Within SevenNet-l3i5 (machine-learned potential), wurtzite gallium(III) arsenide (external pressure of 0.5 GPa) (remark: without LO-TO splitting) is found to have a highest zone-center phonon frequency of 220 cm⁻¹. Experimentally, GaAs (P63mc) has a highest zone-centre phonon of 267 cm⁻¹ (nanostructure, Raman scattering at room temperature).
SnSi7 (Pm) (+1.5% isotropic strain within the (100) plane) was studied in AM05 (remark: without LO-TO splitting), where its highest zone-center phonon frequency equals 485 cm⁻¹.